| Crystal | Space group | Theory | Remark | Theoretical Eg [eV] | lab value |
|---|---|---|---|---|---|
| LaAlWO6 | P-31c | HSE06 hybrid DFT | - | 4.7 | - |
| Sr3BiCuTi3O12 | R3c | HSE06 hybrid DFT | - | 2.2 | - |
| CuPr18Cs17S36 | Amm2 | HSEsol | 4f levels left out | 3.0 | - |
| VK3Se4 | Pnma | r2SCAN+rVV10 | - | 1.4 | - |
| SrBa2H4Cl2 | I4/mmm | HSE06 hybrid DFT | - | 3.7 | - |
| SbN9 | P-1 | G0W0 with spin-orbit coupling | - | 4.3 | - |
| PbGaSr2N | P21/m | HSE06 hybrid DFT | - | 0.0 | - |
| CaBaCsH3S | P4/nmm | HSE06 hybrid DFT | - | 1.9 | - |
| Ta2Ag3Cs6SbTe12 | Fddd | HSE06 hybrid DFT | - | 0.7 | - |
| CoBiO3 | R3c | HSE06 hybrid DFT | - | 2.0 | CoBiO3 (tetragonal perovskite, P4mm): band gap 1.7 eV (powder, soft X-ray emission and absorption) |
| Zn2Rh4KAs2 | P4/mmm | r2SCAN meta-GGA | - | 0.0 | - |
| CuScTi10O22 | C2/m | r2SCAN+U | - | 1.3 | - |
| Ni9Fe3Mg2P7 | P-6 | r2SCAN meta-GGA | - | 0.0 | - |
| Re3Mo3LiTe8 | R3 | HSE06 hybrid DFT | - | 1.1 | - |
| CdMg2Te3 | Cmc21 | HSE06 hybrid DFT | - | 2.8 | - |
| InK15Rb16O8Cl16 | Cm | HSE06 hybrid DFT | - | 1.9 | - |